Within DFT-LDA, InBi (P4/nmm) is found to have a bulk modulus K of 41 GPa. Within GGA-PBEsol, PbHfO2S (P4/mmm) is found to have a theoretical energy gap of 1.30 eV. MnCoAs4 (P2/m) (biaxially strained by +2% in the (001) plane) was studied in DFT-LDA, where its magnetic moment per atom equals 0.13 μB per atom. A two-dimensional (2D) nanosheet of MoSe2 was studied in GGA-PBEsol, where its nearest-neighbor distance averaged over all atoms equals 2.515 Å, its vertical height h between the lowest and highest atoms equals 3.329 Å, its cell length a equals 3.267 Å and its ⟨dNN⟩ (Mo site, 6-fold coordination) equals 2.515 Å. KLaNb2O6 (P4/mmm) was studied in GGA-PBEsol, where its mass density equals 5.922 g/cm^3, its nearest-neighbor distance averaged over all atoms equals 2.159 Å, its cell length a equals 4.021 Å, its lattice parameter c equals 7.977 Å and its ⟨dNN⟩ (Nb site, 6-fold coordination) equals 2.009 Å. Within DFT-LDA, TiMoS4 (P2/m) is found to have an average volume per atom of 17.4 Å^3/atom. Within DFT-LDA, half-Heusler NiMnSb (F-43m) is found to have a magnetic moment per atom of 1.33 μB per atom. When it is measured, the saturation moment per atom is 1.34 μB (polycrystal, 5 K, SQUID magnetometry). YAl5N6 (C2/m) was studied in rev-vdW-DF2, where its electron band mass equals 0.38 m_e. Within DFT-LDA, ordered In0.5Al0.5As0.5Sb0.5 (R3m) is found to have an average volume per atom of 27.9 Å^3/atom. Within GW (G0W0@PBE), B3 AlP is found to have a theoretical minimum vertical band gap of 4.340 eV. When AlP (F-43m) is measured, the smallest direct gap is 3.62 eV. Within GGA-PBE, CuPt-ordered In0.5Ga0.5P (biaxially strained by -3.6% in the (10-10) plane) is found to have a theoretical minimum vertical band gap of 0.516 eV. Experiment gives unstrained In0.5Ga0.5P (R3m) a band gap of 1.8 eV (spontaneously ordered sample, approximate value). Within r²SCAN+rVV10, HfSnS3Se (P3m1) (uniaxial [1-100] strain of +2.4%, laterally clamped) is found to have an electron band mass of 0.48 m_e. ZrPtSi (F-43m) was studied in GGA-PBE, where its static εr equals 20.4. ZrSn3S8 (R-3m) was studied in PET-OMAD-S (machine-learned potential), where its lowest q = 0 optical phonon frequency ν_opt (minus sign if imaginary) equals 43.98 cm-1. ε-FeSi (P213) (-0.8% biaxial strain in the (001) plane) was studied in r²SCAN (remark: without LO-TO splitting), where its highest-frequency Γ mode without LO–TO splitting equals 499 cm-1. In experiments on unstrained FeSi (cubic, P213), the highest zone-centre phonon is 466 cm⁻¹ (single crystal, 20 K, infrared reflectivity with Kramers-Kronig analysis). Within GGA-PBE, Be7Nb3Ni4 (Cmcm) is found to have an average volume per atom of 10.9 Å^3/atom.